Formula  Space group  Case  Theory  Remark  Highest Γ-point phonon frequency [cm⁻¹]  expt.
stannite copper zinc germanium selenide  I-42m  ε_biax = -1% in the (001) plane  r²SCAN  without LO-TO splitting  268  -
TaV4W  F-43m  -  HSE  without LO-TO splitting  420  -
LiHfPtIn  F-43m  -  GGA-PBEsol  without LO-TO splitting  377  -
Mg2Ge3S3Se2  R-3m  -  PET-MAD-S 1.6 (machine-learned potential)  without LO-TO splitting  321  -
CaRuZn2  P4/mmm  -  PET-OMAD-S (machine-learned potential)  without LO-TO splitting  240  -
ZrCu2Ge2  I4/mmm  -  DFT-LDA  without LO-TO splitting  310  -
ZrMo2SiC4  P3m1  -0.5% biaxial strain in the (10-10) plane  GGA-PBEsol  without LO-TO splitting  760  -
TiRh4Zn2Ga  P4/mmm  -  GGA-PBEsol  without LO-TO splitting  288  -
ScGaZnO4  R3m  cell parameters taken from InGaZnO4  r²SCAN  without LO-TO splitting  636  -
MgCd3S4  C2/m  -  SevenNet-l3i5 (machine-learned potential)  without LO-TO splitting  261  -
CaLaRu2Sn2  P4mm  -  rev-vdW-DF2  without LO-TO splitting  204  -
Ga2SeS  P3m1  +1% strain applied along the [1-100] axis  rVV10  without LO-TO splitting  316  unstrained GaSe0.5S0.5 (alloy, layered hexagonal, P63/mmc): highest zone-centre phonon 340 cm⁻¹ (Raman spectroscopy)